DFT results

ScSbO4 [C2/m, #12]
functional: GGA-PBEsol
theoretical VBM–CBM gap: 2.87 eV

Mg3Hf2TiIr3Ga3 [Imm2], +2.4% biaxial strain in the (001) plane
functional: r²SCAN
strain energy: 6.523 meV per atom
mean biaxial stress (tension positive): 2.844 GPa

Al4AsSb3 [P-4m2], -1% uniaxial strain along [100]
functional: PET-MAD-S 1.6 (machine-learned potential)
mean atomic volume: 27.7 Å³ per atom

Mg2C [Fm-3m], +3% biaxial strain in the (001) plane, other dimensions held
functional: vdW-DF-cx
minimum optical phonon frequency ω_min at the Γ point (imaginary modes negative): 334.4 cm^-1

Sb3GaS4Te2 [Cm, #8]
functional: PET-OMAD-S+D3(BJ) (machine-learned potential)
remark: doubtful: this method may have relaxed the cell to another structure than the given one
G_H: 21.37 GPa
isotropic Young's modulus in the Voigt–Reuss–Hill (VRH) scheme: 56.40 GPa
highest Gamma-point phonon wavenumber of the calculated cell: 270.4 cm^-1

B2 AlRu [Pm-3m]
functional: r²SCAN
bulk modulus B_0: 223 GPa
measured: bulk modulus 208 GPa (polycrystal, experimental column of Table 8)

WZnAl2 [I-4m2, #119], pressurized to 10 GPa
functional: r²SCAN
remark: without LO-TO splitting
highest-frequency Γ mode without LO–TO splitting: 400 cm^-1

Nb2GaSb3 [P-4m2, #115]
functional: r²SCAN
average DOS within approximately ±0.2 eV of the Fermi level: 0.262 states/eV per atom

ZnO (zinc oxide) [F-43m, #216], ε_[001] = +1.5%, uniaxial
functional: PET-OMat-S (machine-learned potential)
isotropic average of the lattice thermal conductivity tensor at 300 K: 53.82 W/(m·K)
300 K lattice thermal conductivity (LTC) transverse to the c axis: 52.10 W/(m·K)
κ_L along the c axis at 300 K: 57.27 W/(m·K)
average lattice thermal conductivity of the isotopically pure crystal at 300 K: 59.17 W/(m·K)
measured: unstrained ZnO (P63mc): thermal conductivity 54 W/(m K) (single crystal, along c, 300 K); unstrained ZnO (wurtzite, P63mc): thermal conductivity 60 W/(m K) (300 K), thermal conductivity 60 W/(m K) (in the basal plane)

Mg2Zn5Se7 [R3m]
functional: CAM-B3LYP
theoretical minimum direct band gap: 5.122 eV

Cu2HgZrSe2Te2 [Fmm2, #42]
functional: r²SCAN
theoretical VBM–CBM gap: 0.39 eV

LaSn [P21/m, #11]
functional: SevenNet-l3i5 (machine-learned potential)
mean atomic volume: 32.5 Å³ per atom

Cd2Zn2Se3Te [Pm, #6], shear strain of +2.25% between the [001] and [010] directions
functional: PET-OMAD-S (machine-learned potential)
minimum optical phonon frequency ω_min at the Γ point (imaginary modes negative): 32.64 cm^-1

Al3As2Sb [Imm2]
functional: PET-MAD-S 1.6 (machine-learned potential)
G_H: 35.01 GPa
isotropic Young's modulus in the Voigt–Reuss–Hill (VRH) scheme: 88.02 GPa
polycrystalline Poisson's ratio ν (Hill average): 0.257
calculated Vickers hardness (empirical relation): 5.286 GPa
polycrystalline longitudinal elastic wave velocity v_l: 5.237 km s⁻¹
transverse elastic wave velocity in the polycrystal: 2.994 km s⁻¹

TiNbTa4 [F-43m, #216], fixed TiNbCr4 cell
functional: r²SCAN
minimum optical phonon frequency ω_min at the Γ point (imaginary modes negative): 52.55 cm^-1

Zr6Ti4AgAu [I4/mmm, #139]
functional: GGA-PBEsol
bulk modulus B_0: 112 GPa

SrMg2Bi2 [I4/mmm, #139]
functional: HSE
remark: without LO-TO splitting
highest-frequency Γ mode without LO–TO splitting: 251 cm^-1

Mg5Au [P4/mmm], on the lattice of Mg5Ni
functional: r²SCAN
(ρλ)_c: 11.30 10⁻¹⁶ Ω m²

NiAu3Al8 [Pm-3m, #221]
functional: PET-OMat-S (machine-learned potential)
mean atomic volume: 17.7 Å³ per atom

BeCd3S2Te2 [Fmm2]
functional: PET-OMAD-S (machine-learned potential)
minimum optical phonon frequency ω_min at the Γ point (imaginary modes negative): 45.61 cm^-1

NiCu5 [C2/m, #12]
functional: HSE
theoretical VBM–CBM gap: 0.00 eV

CoNi2Ga [P4/mmm, #123]
functional: r2SCAN+rVV10
net spin moment: 0.55 μB per atom

Zr2C (dizirconium carbide) [R-3m, #166]
functional: r²SCAN
intrinsic resistivity at 300 K: 25.5 micro-ohm cm

Sr2Na2NiO2Se2 [I4/mmm, #139]
functional: r²SCAN
remark: doubtful; without LO-TO splitting
highest-frequency Γ mode without LO–TO splitting: 419 cm^-1

Ga2PSb [P3m1, #156], ε_[1-100] = -1%, uniaxial
functional: HISS
remark: doubtful
theoretical VBM–CBM gap: 0.21 eV

bismuthinite (bismuth(III) sulfide), -0.75% (100) biaxial strain
functional: HSE06+D3(BJ)
mean atomic volume: 23.4 Å³ per atom
measured: unstrained Bi2S3 (Pnma): volume 25.35 Å³/atom (diffraction)

ZrAgGa [F-43m, #216]
functional: GGA-PBEsol
ρ: 7.468 g/cm3
avg. NN distance r_NN: 2.687 Å
lattice constant a: 6.206 Å
⟨d_NN⟩ (Ag site, 8-fold coordination): 2.687 Å

Sr2LaCu [P4mm, #99]
functional: PET-OMat-S (machine-learned potential)
formation energy per atom: 0.02 eV per atom

Ag8InSn3 [Imm2, #44]
functional: r2SCAN+SOC
remark: doubtful: it includes the strain energy of another functional's geometry
formation energy per atom: 0.04 eV per atom

In6LuScO2 [Fm-3m, #225], fixed Y6LuScO2 cell
functional: r²SCAN
avg. NN distance r_NN: 2.652 Å
⟨d_NN⟩ (In site, 2-fold coordination): 2.449 Å

YInSe2 [R-3m, #166]
functional: GGA-PBEsol
minimum optical phonon frequency ω_min at the Γ point (imaginary modes negative): 52.40 cm^-1

CdHfO3 [Cmcm]
functional: DD-r2SCANH
theoretical VBM–CBM gap: 5.02 eV